Simulation summary

| crystal | space group | case | experiment | method | remark | result |
|---|---|---|---|---|---|---|
| SrB6 | Pm-3m, cubic | - | formation enthalpy = -50.4 kcal/mol (298 K) | DFT-r2SCAN | - | formation energy from the elements -0.53 eV/atom |
| BeGa2GeN4 | I-4, tetragonal | - | - | DFT-HSE06 | - | computed minimum direct band gap 3.95 eV |
| Y2WO6(013) slab | P2/c, monoclinic | - | - | r2SCAN+rVV10 | - | ionization potential 6.61 eV |
| SbI2 | Fd-3m, cubic | - | - | r2SCAN+rVV10 | - | net magnetization 0.00 μ_B/atom |
| Cs6Rb2HfSnO8 | P1, triclinic | - | - | DFT-HSE06 | - | computed E_g 4.04 eV |
| Ti2NbPt3Al2Ge | Imm2, orthorhombic | - | - | DFT-r2SCAN | the magnetic order is undecided | largest atomic magnetic moment 0.20 μ_B; magnetization 0.06 T; magnitude of the spin polarisation of the Fermi-level density of states 48 %; magnetic energy difference ΔE = E_other − E_FM (lowest-energy other order) 4 meV per magnetic atom |
| tetradymite-type Sb2Te2Se | - | - | band gap = 0.34 eV (296 K, optical transmission) | DFT-HSE06 | - | computed minimum direct band gap 0.35 eV |
| ZnInGaO4 | Imma, orthorhombic | temperature: 300, bands: hse06, carriers: electrons, doping: 19 | - | AMSET (r2SCAN's bands fitted to HSE06's, with spin-orbit coupling) | - | S (AMSET, n_e = 10¹⁹ cm⁻³, T = 300 K) -114 uV/K; AMSET-calculated power factor (PF) at 300 K, maximised over electron concentration 3.6 μW/(cm K²); (S²σ)_max along the best-performing axis (n-type, T = 300 K, AMSET) 3.8 μW/(cm K²); thermoelectric power factor (PF) anisotropy ratio, best/worst axis, with electron doping optimised for the best axis (AMSET, T = 300 K) 1.1; peak dimensionless figure of merit for electron carriers at 300 K with an assumed phonon thermal conductivity κ_ph 0.10 |
| RuZn5 | P-62m, hexagonal | - | - | DFT-PBEsol | - | volumetric mass density 8.77 g/cm³; decomposition energy ΔE_d (compound minus competing phases) 103 meV/atom; density of states at the Fermi level 0.41 per eV per atom |
| Sr4PtAs2 | I-42d, tetragonal | temperature: 900, bands: hse06, carriers: electrons, doping: 19 | - | strained cells' levels (r2SCAN, without spin-orbit coupling) | - | deformation potential constant E_1 for electrons 2.1 eV |
| DyMg2Zn | F-43m, cubic | - | - | DFT-r2SCAN | - | volumetric mass density 5.36 g/cm³; decomposition energy ΔE_d (compound minus competing phases) 40 meV/atom; density of states at the Fermi level 0.40 per eV per atom |
| DyTaB4(10-12) slab | P6/mmm, hexagonal | - | - | DFT-r2SCAN | - | surface energy 2.58 J m⁻² |